delafossite CuFeO2 by BEEF-vdW -> volume per atom 11.9 Å^3/atom [measured: volume = 11.41 Å³/atom (diffraction)]
ScTiRh (P4/nmm) by r²SCAN+SOC -> volume per atom 17.7 Å^3/atom
Pb2SiGe3 (Cm) by PET-OMAD-S (machine-learned potential) -> volume per atom 27.7 Å^3/atom
CuC2N3 (Cmcm), (001)-plane biaxial strain: +2% by HSE06+D3 -> volume per atom 15.0 Å^3/atom
Pd5Cd (Cmmm) by HSE -> volume per atom 15.6 Å^3/atom
WB4 (P63/mmc) by LDA -> volume per atom 8.0 Å^3/atom
antiperovskite La3InO (Pm-3m), at 1 GPa by r²SCAN -> volume per atom 26.0 Å^3/atom
TiSi4C5 (P3m1) by r²SCAN -> volume per atom 10.9 Å^3/atom